Calculated properties

compound & symmetry & system & experiment & functional & result \\
\hline
Co₂NiSi₆ & C2/m & neutral hydrogen in an interstitial position (Hᵢ), supercell of 36 atoms & - & r²SCAN & density of states within about 0.4 eV of the Fermi level 0.194 states/eV per atom \\
MnCo₂Ge & Fm-3m & - & ordered moment = 3.25 μB (for Mn, XMCD) & PW91 & density of states within about 0.4 eV of the Fermi level 0.389 states/eV per atom; largest spin moment on one atom 2.969 μB \\